Crystal  Symmetry  Theory  Average volume per atom [Å3/atom]  observed
monoclinic C8H7BrClNO  P21/c  r2SCAN+rVV10  11.2  -
Ce2Co12P7  P-6  DFT-r2SCAN  12.1  -
monoclinic Ca2LaPt2  P21/m  DFT-r2SCAN  27.8  -
rhombohedral Cu4InP10  R3m  DFT-r2SCAN  18.1  -
tetragonal Ca2Cu3Ga5  P-4m2  DFT-r2SCAN  18.2  -
orthorhombic PdInGa2  Cmcm  DFT-r2SCAN  18.1  -
rhombohedral BaB2TeO6  R-3  DFT-r2SCAN  13.8  -
monoclinic Rh4SnSb3  Pm  DFT-r2SCAN  18.5  -
Ir3Ga5  P-4n2  DFT-r2SCAN  15.1  volume = 15.05 Å³/atom (diffraction)
monoclinic C14H18N4O2S2Si  C2  r2SCAN+rVV10  10.2  volume = 10.72 Å³/atom (173 K, diffraction)
Y6CoPd2  P21/c  DFT-r2SCAN  26.2  -
La3CoGa2O9  P-3m1  r2SCAN+U  11.4  -
orthorhombic SrMn2O4  Pbcm  r2SCAN+U  11.9  -
hexagonal La10Ge3Sb3  P-62m  DFT-r2SCAN  32.0  -
trigonal Ag3Zn7Al  P3m1  DFT-r2SCAN  16.0  -
cubic MnCoPtAl  F-43m  DFT-r2SCAN  13.2  -
Cs3IrBr7  P4/mbm  r2SCAN+rVV10  36.0  -
tetragonal LaAg2SnSi  I4mm  DFT-r2SCAN  22.1  -
rhombohedral Gd3Mg2Sb3O14  R-3m  DFT-r2SCAN  12.3  -
C10H12O8  P-1  r2SCAN+rVV10  9.2  volume = 9.75 Å³/atom (110 K, diffraction)
NiCu5Al2  Pbam  DFT-r2SCAN  11.9  -
hexagonal RbU(SO4)2  P63/mmc  r2SCAN+U  14.4  volume = 14.59 Å³/atom (296 K, diffraction)
monoclinic RbPdPuS3  P21/m  r2SCAN+rVV10  26.2  -
trigonal Ra2SrN2  P-3m1  r2SCAN+rVV10  26.9  -